formula, space group, system, method, remark, result, expt.
TiMoN2, P-3m1, at 15 GPa, DFT (PBEsol), -, lattice parameter a 2.789 angstrom; unit cell dimension c 5.474 angstrom; mass density 7.735 g/cm^3; average nearest-neighbor distance 2.099 angstrom, -
Ni2AgCuAl2, Amm2, +2.4% (001) biaxial strain, DFT (PBEsol), -, lattice parameter a 4.121 angstrom; lattice constant b 5.327 angstrom; unit cell dimension c 8.445 angstrom; mass density 6.140 g/cm^3; average nearest-neighbor distance 2.454 angstrom; minimum first-shell distance around Al 2.435 angstrom, -
KLaVO4, Pbcm, -, PBE+U, -, lattice parameter a 13.12 angstrom; lattice constant b 5.554 angstrom; unit cell dimension c 5.546 angstrom, -
GeSi5N8, Pm, -3% (001) biaxial strain, DFT (PBEsol), -, lattice parameter a 7.448 angstrom; lattice constant b 2.851 angstrom; unit cell dimension c 7.780 angstrom; mass density 3.722 g/cm^3; average nearest-neighbor distance 1.722 angstrom; minimum first-shell distance around N 1.705 angstrom, -
Zr4CN2, I4/mmm, +2% uniaxial strain parallel to [110], DFT (PBEsol), -, lattice parameter a 4.598 angstrom; unit cell dimension c 9.255 angstrom; mass density 6.875 g/cm^3; average nearest-neighbor distance 2.259 angstrom; minimum first-shell distance around Zr 2.205 angstrom; maximum distance from Zr to its first-shell neighbors 2.314 angstrom, -
Hg2SSe, Cm, +2.4% biaxial strain in the (001) plane, DFT (PBEsol), -, lattice parameter a 16.10 angstrom; lattice constant b 4.358 angstrom; unit cell dimension c 7.259 angstrom; mass density 7.676 g/cm^3; average nearest-neighbor distance 2.598 angstrom; minimum first-shell distance around Se 2.657 angstrom, -
MgZnO2, Pm, +1% (001) biaxial strain, DFT (PBE), -, lattice parameter a 5.312 angstrom; lattice constant b 3.071 angstrom; unit cell dimension c 7.384 angstrom; mass density 5.033 g/cm^3; average nearest-neighbor distance 2.140 angstrom; minimum first-shell distance around O 2.121 angstrom, -
Mg3HgSTe3, P3m1, -, DFT (PBEsol), -, lattice parameter a 4.453 angstrom; unit cell dimension c 14.32 angstrom; mass density 4.646 g/cm^3; average nearest-neighbor distance 2.658 angstrom, -
lithium manganese borate, P-6, -, PBE+U, -, lattice parameter a 8.250 angstrom; unit cell dimension c 3.190 angstrom, "a = 8.172, c = 3.147 Å (diffraction)"
MnVAs2Br2, Pm, at 1 GPa, DFT (PBEsol), -, lattice parameter a 5.712 angstrom; lattice constant b 3.412 angstrom; unit cell dimension c 6.051 angstrom; mass density 5.851 g/cm^3; average nearest-neighbor distance 2.426 angstrom; minimum first-shell distance around As 2.355 angstrom, -
In2GaAlN4, Pmm2, -, DFT (PBE), -, lattice parameter a 3.493 angstrom; lattice constant b 4.829 angstrom; unit cell dimension c 6.185 angstrom; mass density 6.085 g/cm^3; average nearest-neighbor distance 1.984 angstrom, -
barium dititanate, C2, -1.2% (100) biaxial strain, DFT (PBEsol), -, lattice parameter a 17.00 angstrom; lattice constant b 3.863 angstrom; unit cell dimension c 9.309 angstrom; mass density 5.239 g/cm^3; average nearest-neighbor distance 1.945 angstrom; minimum first-shell distance around Ti 1.724 angstrom, "BaTi2O5 (C2): a = 16.909, b = 3.937, c = 9.419 Å (single crystal, on the paper's own axes); unstrained BaTi2O5 (monoclinic, C2): density = 5.2 g/cm³ (single crystal)"
SnPbSe2, P4/nmm, -, DFT (PBEsol), -, lattice parameter a 4.252 angstrom; unit cell dimension c 12.08 angstrom; mass density 7.360 g/cm^3; average nearest-neighbor distance 2.977 angstrom, -
BaPbZrNbO6, P4mm, -, DFT (PBE), -, lattice parameter a 4.159 angstrom; unit cell dimension c 8.329 angstrom; mass density 7.201 g/cm^3; average nearest-neighbor distance 2.228 angstrom, -
TaVO5, Pm, at 5 GPa, DFT (PBE), -, lattice parameter a 3.778 angstrom; lattice constant b 3.623 angstrom; unit cell dimension c 6.295 angstrom; mass density 6.059 g/cm^3; average nearest-neighbor distance 1.828 angstrom; minimum first-shell distance around V 1.669 angstrom, -
LiSr2CoN2, P42/mnm, spins alternating (001) planes, DFT (PBE), -, lattice parameter a 5.401 angstrom; unit cell dimension c 7.372 angstrom; mass density 4.157 g/cm^3; average nearest-neighbor distance 2.121 angstrom, "LiSr2CoN2 (P42/mnm): a = 5.433, c = 7.353 Å (single crystal, 293 K, single-crystal X-ray diffraction)"
Ga2AlAsSb2, P3m1, -, DFT (PBEsol), -, lattice parameter a 4.220 angstrom; unit cell dimension c 10.35 angstrom; mass density 5.043 g/cm^3; average nearest-neighbor distance 2.550 angstrom, -
MoSn2, P6222, +0.8% (0001) biaxial strain, DFT (PBEsol), -, lattice parameter a 5.220 angstrom; unit cell dimension c 7.375 angstrom; mass density 9.544 g/cm^3; average nearest-neighbor distance 2.877 angstrom; minimum first-shell distance around Sn 2.877 angstrom; maximum distance from Sn to its first-shell neighbors 3.067 angstrom, -
VReS4, P-3m1, -, PBE+D3(BJ), -, lattice parameter a 3.133 angstrom; unit cell dimension c 23.12 angstrom; mass density 6.172 g/cm^3; average nearest-neighbor distance 2.363 angstrom; minimum first-shell distance around Re 2.385 angstrom; maximum distance from Re to its first-shell neighbors 2.411 angstrom, -
GaAlAs2, P3m1, "P3m1 site ordering, fraction of unlike pairs = 17%", DFT (PBEsol), -, lattice parameter a 3.999 angstrom; unit cell dimension c 19.76 angstrom; mass density 4.489 g/cm^3; average nearest-neighbor distance 2.453 angstrom, -
TaNb3S8, P2/m, -, PBE+D3(BJ), -, lattice parameter a 5.754 angstrom; lattice constant b 3.325 angstrom; unit cell dimension c 12.04 angstrom; mass density 5.232 g/cm^3; average nearest-neighbor distance 2.464 angstrom; interaxial angle β in the conventional cell 99.28 °, -
hexagonal lithium phosphide, P63/mmc, -0.5% (11-20) biaxial strain, DFT (PBE), -, lattice parameter a 4.231 angstrom; unit cell dimension c 7.546 angstrom; mass density 1.466 g/cm^3; average nearest-neighbor distance 2.474 angstrom; minimum first-shell distance around Li 2.442 angstrom; maximum distance from Li to its first-shell neighbors 2.759 angstrom, "unstrained Li3P (Na3As type, P63/mmc): a = 4.26, c = 7.58 Å; unstrained Li3P (hexagonal, P63/mmc): density = 1.43 g/cm³"
MnRhAg2, Fm-3m, at 3 GPa, DFT (PBE), doubtful, lattice parameter a 6.338 angstrom; mass density 9.747 g/cm^3; average nearest-neighbor distance 2.744 angstrom, -
polar orthorhombic zirconia, -, -, DFT (PBE), -, lattice parameter a 5.324 angstrom; lattice constant b 5.102 angstrom; unit cell dimension c 5.130 angstrom; mass density 5.874 g/cm^3; average nearest-neighbor distance 2.077 angstrom; minimum first-shell distance around O 2.047 angstrom, "a = 5.26, b = 5.068, c = 5.077 Å (diffraction, on the paper's own axes); ZrO2 (phase not stated): density = 6.1 g/cm³ (structural zirconia ceramic)"
ReTcB4, C2/m, -, DFT (PBEsol), -, lattice parameter a 15.70 angstrom; lattice constant b 2.885 angstrom; unit cell dimension c 4.998 angstrom; mass density 10.14 g/cm^3; average nearest-neighbor distance 1.946 angstrom; interaxial angle β in the conventional cell 108.6 °, -
CuAu-I ordered InGaAs2, P-4m2, -1.5% uniaxial strain parallel to [110], DFT (PBE), -, lattice parameter a 4.196 angstrom; unit cell dimension c 6.021 angstrom; mass density 5.239 g/cm^3; average nearest-neighbor distance 2.552 angstrom; minimum first-shell distance around In 2.647 angstrom; maximum distance from In to its first-shell neighbors 2.647 angstrom, -
HfTi2NbSi8, Amm2, -, DFT (PBEsol), -, lattice parameter a 7.178 angstrom; lattice constant b 3.548 angstrom; unit cell dimension c 13.74 angstrom; mass density 5.616 g/cm^3; average nearest-neighbor distance 2.509 angstrom, -
CdMnFe4O8, F-43m, -, PBE+U, -, lattice parameter a 8.734 angstrom, -
Heusler TiCo2Mn, Fm-3m, -, DFT (PBE), -, lattice parameter a 5.839 angstrom; mass density 7.364 g/cm^3; average nearest-neighbor distance 2.528 angstrom; minimum first-shell distance around Co 2.528 angstrom; maximum distance from Co to its first-shell neighbors 2.528 angstrom, -
tetragonal zirconium trialuminide, -, +1% (001) biaxial strain, DFT (PBEsol), -, lattice parameter a 4.025 angstrom; unit cell dimension c 17.11 angstrom; mass density 4.128 g/cm^3; average nearest-neighbor distance 2.847 angstrom; minimum first-shell distance around Al 2.846 angstrom; maximum distance from Al to its first-shell neighbors 3.018 angstrom, "unstrained ZrAl3 (I4/mmm): a = 3.999, c = 17.283 Å; unstrained ZrAl3 (tetragonal, I4/mmm): density = 4.1 g/cm³"
MoVS2Se2, P3m1, -, PBE+D3(BJ), -, lattice parameter a 3.218 angstrom; unit cell dimension c 12.10 angstrom; mass density 5.644 g/cm^3; average nearest-neighbor distance 2.412 angstrom, -
SnPb5C4Ge2, P3m1, at 1 GPa, DFT (PBEsol), -, lattice parameter a 3.628 angstrom; unit cell dimension c 22.14 angstrom; mass density 8.870 g/cm^3; average nearest-neighbor distance 2.395 angstrom; minimum first-shell distance around Ge 2.784 angstrom; maximum distance from Ge to its first-shell neighbors 3.054 angstrom, -